Computed values

1T-hafnium(IV) sulfide (space group No. 164), (0001) biaxial strain, ε_∥ = -3.6%, ε_⊥ = 0 | PBE+D3(BJ) (remark: without LO-TO splitting) | highest phonon wavenumber at q = 0 (without LO–TO splitting): 355 cm⁻¹; vs experiment: unstrained HfS2 (P-3m1): highest zone-centre phonon = 338 cm⁻¹ (Raman at room temperature)
Al2NiRu (space group No. 123) | DFT (PBE) (remark: without LO-TO splitting) | highest phonon wavenumber at q = 0 (without LO–TO splitting): 371 cm⁻¹
Ir2PtNi (space group Pmmm) | PET-OMat-S (machine-learned potential) (remark: without LO-TO splitting) | highest phonon wavenumber at q = 0 (without LO–TO splitting): 212 cm⁻¹
Zn4As2S (space group No. 156) | DFT (PBEsol) (remark: without LO-TO splitting) | highest phonon wavenumber at q = 0 (without LO–TO splitting): 385 cm⁻¹
TiWC2 (space group No. 25) | PET-MAD-S 1.6 (machine-learned potential) (remark: without LO-TO splitting) | highest phonon wavenumber at q = 0 (without LO–TO splitting): 624 cm⁻¹
ordered AlP0.5As0.5 (space group No. 115) | DFT (PBEsol) (remark: without LO-TO splitting) | highest phonon wavenumber at q = 0 (without LO–TO splitting): 438 cm⁻¹
ordered In0.25Ga0.75N (space group No. 6) | DFT (PBE) (remark: without LO-TO splitting) | highest phonon wavenumber at q = 0 (without LO–TO splitting): 660 cm⁻¹
wurtzite gallium monoarsenide (space group No. 186), +1.5% uniaxial strain parallel to [0001] | DFT (PBEsol) (remark: without LO-TO splitting) | highest phonon wavenumber at q = 0 (without LO–TO splitting): 267 cm⁻¹; vs experiment: GaAs (P63mc): highest zone-centre phonon = 267 cm⁻¹ (nanostructure, Raman scattering at room temperature)
Zn2CuNi (space group No. 47) | r2SCAN meta-GGA (remark: without LO-TO splitting) | highest phonon wavenumber at q = 0 (without LO–TO splitting): 245 cm⁻¹
RbSn2PCl6 (space group P4/mmm) | PET-OMat-S (machine-learned potential) (remark: without LO-TO splitting) | highest phonon wavenumber at q = 0 (without LO–TO splitting): 173 cm⁻¹
MgPbSeTe (space group No. 160) | SevenNet-l3i5 (machine-learned potential) (remark: without LO-TO splitting) | highest phonon wavenumber at q = 0 (without LO–TO splitting): 190 cm⁻¹
NbTeF2 (space group P4/mmm) | SevenNet-l3i5 (machine-learned potential) (remark: without LO-TO splitting) | highest phonon wavenumber at q = 0 (without LO–TO splitting): 460 cm⁻¹
CdI2-type hafnium(IV) selenide, biaxially strained by -3% in the (0001) plane | rev-vdW-DF2 (remark: without LO-TO splitting) | highest phonon wavenumber at q = 0 (without LO–TO splitting): 229 cm⁻¹
NiW (space group No. 123) | DFT-LDA (remark: without LO-TO splitting) | highest phonon wavenumber at q = 0 (without LO–TO splitting): 232 cm⁻¹
NiH (space group Fm-3m) | MACE-MPA-0 (machine-learned potential) (remark: without LO-TO splitting) | highest phonon wavenumber at q = 0 (without LO–TO splitting): 425 cm⁻¹
Nb2CO (space group R-3m) | SevenNet-l3i5 (machine-learned potential) (remark: without LO-TO splitting) | highest phonon wavenumber at q = 0 (without LO–TO splitting): 678 cm⁻¹
YIn2AlN4 (space group I4/mmm), at 4 GPa | MACE-MPA-0+D3(BJ) (machine-learned potential) (remark: without LO-TO splitting) | highest phonon wavenumber at q = 0 (without LO–TO splitting): 544 cm⁻¹
rhombohedral antimony(III) iodide (space group No. 148), (0001) biaxial strain, ε_∥ = +3%, ε_⊥ = 0 | PBE+D3(BJ) (remark: without LO-TO splitting) | highest phonon wavenumber at q = 0 (without LO–TO splitting): 159 cm⁻¹; vs experiment: unstrained SbI3 (R-3): highest zone-centre phonon = 177 cm⁻¹ (powder, Au mode, dispersed in Nujol, infrared absorption)
SnGeO4 (space group Cmmm), -2% biaxial strain in the (001) plane | rigid-ion Morse (force field) (remark: without LO-TO splitting) | highest phonon wavenumber at q = 0 (without LO–TO splitting): 966 cm⁻¹
NiCuAl2 (space group Cmmm) | EAM (force field) (remark: without LO-TO splitting) | highest phonon wavenumber at q = 0 (without LO–TO splitting): 320 cm⁻¹
BiSbSe3, sheet | DFT (PBEsol) (remark: without LO-TO splitting) | highest phonon wavenumber at q = 0 (without LO–TO splitting): 201 cm⁻¹
HgAg2 (space group No. 191) | DFT (PBEsol) (remark: without LO-TO splitting) | highest phonon wavenumber at q = 0 (without LO–TO splitting): 156 cm⁻¹
bismuth tellurium chloride (BiTeCl), two-dimensional crystal, uniaxially strained by +1.6% along a shortest lattice vector | SevenNet-0 (machine-learned potential) (remark: without LO-TO splitting) | highest phonon wavenumber at q = 0 (without LO–TO splitting): 171 cm⁻¹
SnHfMg2O6 (space group No. 123) | SevenNet-0 (machine-learned potential) (remark: without LO-TO splitting) | highest phonon wavenumber at q = 0 (without LO–TO splitting): 840 cm⁻¹
Ni3Cu3Al2 (space group R-3m) | PET-OMat-S (machine-learned potential) (remark: without LO-TO splitting) | highest phonon wavenumber at q = 0 (without LO–TO splitting): 314 cm⁻¹
YN (space group Fm-3m), on the lattice of InN | DFT (PBEsol) (remark: without LO-TO splitting) | highest phonon wavenumber at q = 0 (without LO–TO splitting): 278 cm⁻¹
SnCO4 (space group No. 150) | DFT (PBEsol) (remark: without LO-TO splitting) | highest phonon wavenumber at q = 0 (without LO–TO splitting): 1294 cm⁻¹
WSiC2 (space group No. 156) | DFT (PBEsol) (remark: without LO-TO splitting) | highest phonon wavenumber at q = 0 (without LO–TO splitting): 779 cm⁻¹
2H-tungsten(IV) selenide, +2% uniaxial strain parallel to [11-20] | PBE+D3(BJ) (remark: without LO-TO splitting) | highest phonon wavenumber at q = 0 (without LO–TO splitting): 303 cm⁻¹; vs experiment: unstrained WSe2 (P63/mmc): highest zone-centre phonon = 310 cm⁻¹ (resonant Raman scattering)
Sc2YN3 (space group No. 139) | PET-MAD-S 1.6 (machine-learned potential) (remark: without LO-TO splitting) | highest phonon wavenumber at q = 0 (without LO–TO splitting): 585 cm⁻¹
ScInCu2O4 (space group No. 164), lattice fixed to that of Cu2InAlO4 | DFT (PBEsol) (remark: without LO-TO splitting) | highest phonon wavenumber at q = 0 (without LO–TO splitting): 798 cm⁻¹
zirconium(IV) telluride (ZrTe2) (space group No. 164), biaxially strained by +1% in the (0001) plane | DFT-LDA (remark: without LO-TO splitting) | highest phonon wavenumber at q = 0 (without LO–TO splitting): 219 cm⁻¹